Calculated properties

1. ordered CdS0.5Se0.5 [P4/mmm]: PET-OMat-S (machine-learned potential) (remark: without LO-TO splitting) ω_max(Γ) 188 cm-1
2. VTa2P3 [P-6]: PET-OMat-S (machine-learned potential) Hill-averaged shear modulus G_H 35.19 GPa, Young's modulus (Voigt–Reuss–Hill average) 97.52 GPa, elastic stiffness constant C11 167.7 GPa, elastic stiffness constant C12 139.8 GPa, elastic stiffness constant C13 103.5 GPa, elastic stiffness constant C33 257.5 GPa
3. Co3LaCaO7 [P21]: r2SCAN meta-GGA largest atomic spin magnetic moment 2.850 μB
4. Mn2LiS4 [Fd-3m]: GGA-PBE net magnetization 0.7 μ_B/atom
5. SnAuTlF6 [P3m1]: SevenNet-0 (machine-learned potential) (remark: without LO-TO splitting) ω_max(Γ) 526 cm-1
6. Fe2RuBiO6 [R3]: CHGNet 0.3.0 (machine-learned potential) lowest q = 0 optical phonon frequency ν_opt (minus sign if imaginary) 69.87 cm-1
7. NiHfSi2 [Pmn21], biaxially strained by +1.5% in the (001) plane: WC D(E) averaged from about 0.2 eV below to about 0.2 eV above E_F 0.299 states/eV per atom, energy difference ΔE with respect to the unstrained lattice 6.159 meV per atom, mean in-plane stress σ_∥ (positive = tensile) 4.532 GPa
8. GeO2 (germanium(IV) oxide) [C2221], biaxially strained by +1% in the (001) plane: PET-MAD-S 1.6 (machine-learned potential) volume per atom 16 A^3/atom; vs lab value: unstrained GeO2 (P42/mnm): volume 9.20 Å³/atom (diffraction)
9. ordered MnSe0.5Te0.5 [P3m1]: GGA-PBEsol (remark: not the ground state; doubtful) D(E) averaged from about 0.2 eV below to about 0.2 eV above E_F 0.222 states/eV per atom, spin polarization around the Fermi energy -40.52 %
10. 4H-germanium, biaxially strained by +3% in the (0001) plane: BLYP volume per atom 27 A^3/atom; vs lab value: unstrained Ge (Fd-3m): volume 22.64 Å³/atom (298 K, diffraction)
11. 51R-carborundum: MS2 (remark: doubtful: it includes the strain energy of another functional's geometry) formation energy per atom -0.3 eV atom⁻¹; vs lab value: SiC (phase not stated): formation enthalpy -66.98 kJ/mol, or -0.3471 eV/atom (298 K)
12. WSeTe [P-6m2], P-6m2 ordering, 7% unlike pairs: r2SCAN meta-GGA (remark: doubtful: it includes the strain energy of another functional's geometry) formation energy per atom -0.3 eV atom⁻¹